{"compound": "Ni", "space_group": "Fm-3m", "system": "no spin", "method": "PBE", "energy relative to the ferromagnetic start [meV per Ni atom]": 58.21}
{"compound": "simple cubic Sb", "system": "pressure: 0.5 GPa", "expt.": "Sb (Pm-3m) at ambient pressure: a = 3.16 Å (diffraction); Sb (hexagonal, R-3m) at ambient pressure: density = 6.684 g/cm³ (298 K)", "method": "PBE", "lattice constant a [Å]": 3.101, "density [g/cm³]": 6.780, "mean distance to the nearest neighbour [Å]": 3.101}
{"compound": "YScInN3", "space_group": "P3m1", "system": "+3.6% [11-20]/[0001] shear strain", "method": "PBEsol", "remark": "doubtful", "mean electron mass [m_e]": 0.49}
{"compound": "MoNbTe4", "space_group": "P-6m2", "method": "rev-vdW-DF2", "density of states within about 0.2 eV of the Fermi level [states/eV per atom]": 0.572}
{"compound": "Ti2CN", "space_group": "R-3m", "system": "fixed Zr2CN cell", "method": "SevenNet-l3i5 (machine-learned potential)", "remark": "without LO-TO splitting", "top optical phonon [cm-1]": 505}
{"compound": "anatase TiO2", "expt.": "electron mass = 1 m_e (anatase, single crystal)", "method": "LDA (VWN)", "mean electron mass [m_e]": 0.56}
{"compound": "ErTiC4", "space_group": "Pmmm", "method": "PET-OMat-S (machine-learned potential)", "shear modulus (Hill average) [GPa]": 110.5, "Young's modulus (Hill average) [GPa]": 275.9, "Poisson's ratio (Hill average)": 0.248, "longitudinal speed of sound in a polycrystal [km/s]": 6.540, "transverse speed of sound in a polycrystal [km/s]": 3.784, "elastic Debye temperature [K]": 591.8}
{"compound": "Al4P3N", "space_group": "P-43m", "method": "GFN1-xTB (tight binding)", "bulk modulus [GPa]": 74}
{"compound": "GeTeSe4", "space_group": "Cmmm", "system": "pressure: 6 GPa", "method": "LDA", "remark": "doubtful: the cells may differ in a second way, such as a distortion that only some of them made, so their differences needn't come from the stated change", "density of states within about 0.2 eV of the Fermi level [states/eV per atom]": 0.511}
{"compound": "IrCoSi4", "space_group": "R-3m", "method": "PET-OMat-S (machine-learned potential)", "volume [Å³/atom]": 14.3}
{"compound": "La2NiAlO6", "space_group": "P4/mmm", "method": "PET-OMat-S (machine-learned potential)", "volume [Å³/atom]": 11.3}
{"compound": "Cu2AlGaO4", "space_group": "P-3m1", "method": "MACE-MPA-0 (machine-learned potential)", "remark": "without LO-TO splitting", "top optical phonon [cm-1]": 724}